When Y₂CoNi₄Sn₃ (P-4m2, #115) is calculated with rMGGAC (remark: doubtful), the magnetic moment is 0.21 μB per atom.
We ran HISS on C40 titanium disilicide (+1% isotropic strain within the (10-10) plane) and found that its D(E) averaged from about 0.2 eV below to about 0.2 eV above E_F is 0.288 states/eV per atom, its strain-induced change in total energy is 3.729 meV/atom and its average in-plane stress (σ_xx + σ_yy)/2 (tensile > 0) is 4.313 GPa.
When BiAsS (Pnma) is calculated with LDA, the calculated band gap is 0.00 eV.
When MgAu₂CoC (P4/mmm, #123) is calculated with rev-vdW-DF2, the D(E) averaged from about 0.2 eV below to about 0.2 eV above E_F is 0.637 states/eV per atom, the spin polarisation of the electronic states near the Fermi level is -35.82 % and the maximum site-projected spin moment is 0.816 μ_B.
We ran HSE06 on Pd₃InSn₂ (P6₃/mmc, #194) (remark: doubtful: it includes the strain energy of another functional's geometry) and found that its energy measured from that of the P6/mmm ordering with an unlike-pair fraction of 60% is 65.79 meV/atom.
When Co₅Ga₄Al (P4/mmm, #123) (uniaxial strain ∥ [110]: +1.5%) is calculated with r2SCAN (remark: doubtful: the average over energy may be far from the value at the Fermi level itself, and can even change the other way), the D(E) averaged from about 0.2 eV below to about 0.2 eV above E_F is 0.565 states/eV per atom.
We ran HSE06 on MgMnRu₂ (R-3m, #166) (-1.5% isotropic strain within the (0001) plane) and found that its calculated band gap is 0.00 eV.
When Nb₅Ga₂C₃ (R-3m, #166) is calculated with PBEsol, the V/N is 13.5 Å³ per atom.
We ran LDA on Ti3CrGe4 (R-3m) and found that its D(E) averaged from about 0.2 eV below to about 0.2 eV above E_F is 0.553 states/eV per atom, its spin polarisation of the electronic states near the Fermi level is 1.66 % and its maximum site-projected spin moment is 1.979 μ_B.
When Li₂SrGeS₃Se (Cm, #8) (fixed Li₂BaGeS₃Se cell) is calculated with HSE06, the average nearest-neighbor distance is 2.421 Å and the average Sr-site bond length (8 nearest neighbors) is 3.279 Å.
When V₂WMoS₈ (Imm2, #44) is calculated with OFR2, the D(E) averaged from about 0.4 eV below to about 0.4 eV above E_F is 0.206 states/eV per atom, the spin polarisation of the electronic states near the Fermi level is -47.15 % and the maximum site-projected spin moment is 0.885 μ_B.
When Mn₂STe (Pmc2₁, #26) is calculated with vdW-DF-C09, the calculated band gap is 0.00 eV.
We ran N12 on Rb₂K₂ZnBi₂ (R-3m, #166) (remark: without LO-TO splitting) and found that its highest Γ-point phonon frequency is 236 cm^-1.
We ran PET-OMat-S+D3(BJ) (machine-learned potential) on Bi2SbTe3 (P-3m1) (-4.5% uniaxial strain along [0001], other dimensions held) and found that its strain-induced change in total energy is 10.43 meV/atom and its σ_uniaxial (tensile > 0) is -2.487 GPa.
We ran PET-OMat-S (machine-learned potential) on InSbSe₂ (R-3m, #166) and found that its polycrystalline shear modulus in the Voigt-Reuss-Hill approximation is 17.07 GPa, its Hill-averaged Young's modulus is 45.32 GPa, its C11 is 65.81 GPa, its C12 is 26.93 GPa, its C13 is 37.33 GPa and its C33 is 58.87 GPa.
When C₂N₂Te (Cmce, #64) (P = 1.5 GPa) is calculated with HSE06+D3, the V/N is 20.2 Å³ per atom.
We ran MS2 on BaYPd4 (F-43m) (remark: doubtful: it includes the strain energy of another functional's geometry) and found that its ΔH_f is -0.57 eV/atom.
We ran r2SCAN on HgZnSeTe (Pmn21) (+0.5% uniaxial strain along [100]) and found that its longest Hg–neighbour distance in the first coordination sphere is 2.815 Å and its average transverse strain is -0.160 %.
When Pd₉Ni₂S (P4/mmm, #123) is calculated with PBEsol, the V/N is 14.0 Å³ per atom.
When Ba₃ZrTi₂O₉ (Amm2, #38) ((001) in-plane biaxial strain of +1%, no out-of-plane cell relaxation) is calculated with LAK, the electron effective mass is 0.95 mₑ.
We ran rVV10 on Pb₃GeSe₄ (R-3m, #166) and found that its compression modulus is 27 GPa.
We ran SCAN on Ir2Pt3 (R-3m) (remark: doubtful: it includes the strain energy of another functional's geometry) and found that its ΔH_f is 0.04 eV/atom.
We ran rVV10 on Pt₂NiCo₃ (C2/m, #12) (remark: doubtful: it includes the strain energy of another functional's geometry) and found that its ΔH_f is 0.01 eV/atom.
When AlBN₂ (R3m, #160) (fixed GaBN₂ cell) is calculated with r2SCAN, the orientationally averaged effective hole mass (harmonic average) is 0.626 mₑ.
When MnFe₃ (Pmma, #51) (uniaxial strain ∥ [100]: +4.5%) is calculated with PET-OMat-S (machine-learned potential), the strain-induced change in total energy is 14.54 meV/atom and the σ_uniaxial (tensile > 0) is 9.155 GPa.
When Ag2ZnSnSTe3 (Cm) (+1% biaxial strain in the (001) plane) is calculated with PBEsol, the spectral reflectance at 589 nm is 28.79 %, the n(589 nm) is 3.111, the optical extinction coefficient at a wavelength of 589 nm is 0.759, the n(193 nm) is 1.462 and the optical extinction coefficient at a wavelength of 193 nm is 2.084.
We ran TM on MgAg₅ (C2/m, #12) (remark: doubtful: it includes the strain energy of another functional's geometry) and found that its ΔH_f is -0.08 eV/atom.
When Cr4BC (I422) (+1.6% biaxial strain in the (001) plane) is calculated with PBEsol, the V/N is 9.0 Å³ per atom.
When CTe₂ (carbon ditelluride) (Pnma, #62) is calculated with HSE06+D3, the calculated band gap is 1.61 eV.
We ran HSE06 on LaYO₃ (lanthanum yttriate) (P3m1, #156) and found that its calculated band gap is 5.60 eV.
When Sr₂MnWO₆ (P2₁/c, #14) (+1.6% isotropic strain within the (100) plane) is calculated with CHGNet 0.3.0 (machine-learned potential) (remark: not the ground state), the V/N is 13.7 Å³ per atom. In experiments on unstrained Sr2MnWO6 (P21/c), the volume is 12.92 Å³/atom (diffraction).
When SrBiFeZrO6 (R3) is calculated with PBEsol (remark: not the ground state), the minimum optical phonon frequency ω_min at the Γ point (imaginary modes negative) is 98.62 cm^-1.